Computed values

compound; space group; case; theory; remark; cell volume per atom [A^3/atom]; measured
Si3 Sn2; Imm2; -; r2SCAN; -; 25.5; -
Pt3 Ru7; Amm2; +1.2% strain applied along the [001] axis; PBEsol; -; 13.9; -
O6 Si2 Ti1; C222; P = 4 GPa; rev-vdW-DF2; -; 15.2; -
As1 Ga2 In1 P2; P3m1; P = 6 GPa; PET-OMat-S (machine-learned potential); -; 21.8; -
Ba2YPaO6; Fm-3m; -; r2SCAN; -; 17.0; -
rock-salt CsCl; Fm-3m; at 3 GPa; LDA; -; 34.0; CsCl (Fm-3m) at ambient pressure: volume 43.24 Å³/atom (diffraction)
Cd1 Pb1 Se1 Te1; R3m; P = 3 GPa; MACE-MPA-0 (machine-learned potential); -; 27.6; -
Cs2 Nb1 O6 Sb1; P4/mmm; -; PBEsol; -; 13.9; -
Ge2 O8 Sn1 Ti1; Cmm2; -; rigid-ion Morse (force field); -; 10.3; -
CuAu-I ordered InGaAs₂; P4̄m2; -; LDA; -; 24.9; -
Ag1 Cd1; P6̄m2; -; PBE; -; 19.6; Ag1 Cd1 (Pm-3m): volume 18.46 Å³/atom (diffraction)
Br6 Rb2 W1; Fm3̄m; -; PBEsol; -; 31.3; volume 32.06 Å³/atom (diffraction)
Bi2 Ni3 S2; C2/m; -; SevenNet-0 (machine-learned potential); -; 18.5; volume 18.28 Å³/atom (diffraction)
Mn4 O13 V2; Fmmm; -; PBE+U; -; 11.6; -
Ag1 F2 H1 Li2; P3̄m1; -2.25% equibiaxial strain in (0001); PBE+D3(BJ); -; 9.7; -
WTiO4; Cmmm; -0.5% uniaxial strain along [001]; MACE-MPA-0 (machine-learned potential); doubtful: it relaxed to a cell whose proportions differ from the given one's by over 8%; 11.5; -
Hf1 Mo1 N2; P3̄m1; +1% equibiaxial strain in (112̄0); PET-MAD-S 1.6 (machine-learned potential); -; 11.2; -
Sr2ZnN2; I4/mmm; -2% biaxial strain in the (100) plane; PET-OMAD-S+D3(BJ) (machine-learned potential); -; 17.4; unstrained Sr2ZnN2 (I4/mmm): volume 19.24 Å³/atom (diffraction)
LiMo3S6; P-3m1; at 1.5 GPa; PBE+D3(BJ); -; 15.5; -
nitratine (sodium nitrate); -; -; SevenNet-0 (machine-learned potential); -; 13.0; volume 12.48 Å³/atom (293 K, diffraction)
Hf1 Mo1 N3 Ru1; I4mm; -; PBEsol; -; 10.6; -
Hf1 Mn2 O6 Ti1; R3; +0.5% equibiaxial strain in (0001); LDA; -; 10.6; -
Nb2CN; Imm2; +0.5% biaxial strain in the (001) plane; PBE; -; 11.3; -
lanthanum ditelluride; Pmmn; -; PBE+D3(BJ); -; 30.9; LaTe2 (P4/nmm): volume 31.74 Å³/atom (diffraction)
Ni1 Pd1 Si2; P2₁/m; -; PBE; -; 13.7; -
Cd1 Co1 S2 Sb2; Pm; -; SevenNet-l3i5 (machine-learned potential); -; 21.2; -
nickel monosilicide; Pmmn; -; PBE; -; 11.7; NiSi (Pnma): volume 12.10 Å³/atom (diffraction)
niobium monohydride; I4/mmm; -1.5% equibiaxial strain in (001); r2SCAN; -; 9.9; -
Ge1 Pt4 Si3; Pm; -1% equibiaxial strain in (001); PET-OMAD-S (machine-learned potential); -; 15.0; -
zinc oxide; F4̄3m; -; rigid-ion Morse (force field); -; 11.7; ZnO (P63mc): volume 11.90 Å³/atom (293 K, diffraction)
KLaSn2O6; P4/mmm; -; r2SCAN; -; 13.4; -
Cd1 Se4 Y2; P3m1; P = 0.5 GPa; SevenNet-0 (machine-learned potential); -; 34.1; -